HSE06 gives monoclinic Ag$_2$Au$_4$Ga$_3$Al$_3$O$_{12}$ (space group Pc, no. 7) a volume of 14.1 A^3/atom.

PBEsol predicts that triclinic Cs$_2$La$_4$Th$_2$Ge$_5$Se$_7$ (space group P1, no. 1) has a volume of 31.1 A^3/atom.

HSEsol predicts that pyrite-type MgTe2 (space group Pa-3) has a volume of 28.5 A^3/atom. In the lab, it shows a volume of 28.89 Å³/atom (diffraction).

r2SCAN predicts that tetragonal scandium magnesium silicide (ScMg$_2$Si$_2$) (space group P4/mbm, no. 127) has a volume of 18.9 A^3/atom.

r2SCAN gives orthorhombic Zn$_2$AlSbSe$_2$ (space group Imm2, no. 44) a volume of 24.9 A^3/atom.

r2SCAN+U gives orthorhombic Sr$_8$Ti$_7$O$_{20}$(O$_2$)$_2$ (space group Aea2, no. 41) a volume of 12.2 A^3/atom.

vdW-DF-cx predicts that trigonal GeSb$_4$Se$_7$ (space group P-3m1, no. 164) has a volume of 25.7 A^3/atom.

r2SCAN+rVV10 gives tetragonal Zr$_8$Si$_7$Te$_9$ (space group P-4m2, no. 115) a volume of 23.0 A^3/atom.

r2SCAN+rVV10 predicts that orthorhombic cadmium zinc phosphide (CdZnP$_4$) (space group C222$_1$, no. 20) has a volume of 21.2 A^3/atom.

r2SCAN gives orthorhombic AgNbO$_2$F$_2$ (space group Cmmm, no. 65) a volume of 14.3 A^3/atom.

r2SCAN+rVV10 gives triclinic NaSiSe$_2$ (space group P-1, no. 2) a volume of 25.8 A^3/atom.

HSE06 gives RbInO2 (space group Pbca) a volume of 19.7 A^3/atom.

r2SCAN gives orthorhombic thallium praseodymium fluoride (TlPrF$_4$) (space group Pnma, no. 62) a volume of 16.5 A^3/atom.

r2SCAN predicts that trigonal CaY$_8$MgSi$_6$O$_{26}$ (space group P3, no. 143) has a volume of 12.0 A^3/atom.

r2SCAN predicts that trigonal Nd-U-Pt compound Nd$_6$U$_{12}$Pt$_{23}$ (space group P-3, no. 147) has a volume of 21.9 A^3/atom.

r2SCAN+rVV10 gives rhombohedral rubidium dysprosium selenide (RbDySe$_2$) (space group R-3m, no. 166) a volume of 30.0 A^3/atom.

HSE06 predicts that monoclinic Be$_2$Ge$_2$AsP$_3$ (space group C2, no. 5) has a volume of 17.9 A^3/atom.

r2SCAN+rVV10 predicts that WSi2N4 (space group P63/mmc) has a volume of 10.4 A^3/atom.

r2SCAN gives monoclinic zirconium niobium oxide (ZrNbO$_4$) (space group C2/m, no. 12) a volume of 14.0 A^3/atom.

HSE06 predicts that tetragonal NaBa$_5$(BO$_3$)$_3$Te (space group I4/mcm, no. 140) has a volume of 18.2 A^3/atom.

r2SCAN+rVV10 predicts that Al23VTe14S22 (space group P1) has a volume of 25.9 A^3/atom.

r2SCAN+rVV10 gives monoclinic Y$_2$Ge$_3$Te$_6$ (space group C2/m, no. 12) a volume of 30.6 A^3/atom.

r2SCAN gives cubic Ir-Al compound Ir$_5$Al$_8$ (space group Pm-3m, no. 221) a volume of 15.7 A^3/atom.

r2SCAN gives hexagonal Hf$_3$C$_2$Te (space group P6$_3$/mmc, no. 194) a volume of 15.8 A^3/atom.